First-principles data

PET-OMat-S (machine-learned potential) predicts that Fe2TmSiGe [I4mm] (m/n superlattice, m = 1, n = 1) has a Hill-averaged shear modulus G$_{H}$ of 65.74 GPa, a Hill Young's modulus E$_{H}$ of 169.2 GPa, a Γ-point frequency of the computational cell's topmost phonon branch of 419.4 1/cm, a Poisson's ratio from the Hill-averaged bulk and shear moduli of 0.287, a polycrystalline P-wave velocity of 5.137 km s⁻¹ and a transverse sound velocity v$_{t}$ of the polycrystalline aggregate of 2.807 km s⁻¹.
PET-MAD-S 1.6+D3(BJ) (machine-learned potential) gives Janus SnSSe [P3m1] a c$_{44}$ of 10.04 GPa and a Poisson's ratio from the Hill-averaged bulk and shear moduli of 0.271.
vdW-DF gives beta-LiAg [Pm$\bar{3}$m, cubic] a density of states within about 0.4 eV of the Fermi energy of 0.293 states/eV per atom, a Hill-averaged shear modulus G$_{H}$ of 19.30 GPa, a Hill Young's modulus E$_{H}$ of 50.87 GPa and a c$_{11}$ of 57.48 GPa.
DFT-r2SCAN predicts that hexagonal BaAuBi [P6$_{3}$/mmc, hexagonal] has a V/N of 33.1 Å³ per atom. As measured, it has a volume of 31.84 Å³/atom (diffraction).
DFT-PBEsol predicts that orthorhombic HfTiPd$_{2}$Cd$_{2}$Zn$_{2}$ [Pmm2, orthorhombic] (2 + 2 superlattice) has a formation energy per atom of -0.24 eV per atom.
PBE+D3(BJ) predicts that a sheet of HfSTe (two layers, turned 180°, Te over Te) (remark: doubtful) has a work function Φ of 4.76 eV.
DFT (LDA) gives a sheet of MoTe2 (two layers, turned 180°, Te over Te) an electron affinity (EA) of 3.97 eV.
GFN1-xTB (tight binding) predicts that hexagonal TiMoS$_{4}$ [P$\bar{6}$m2, hexagonal] (remark: doubtful: it relaxed to a cell whose proportions differ from the given one's by over 8%) has a V/N of 17.6 Å³ per atom.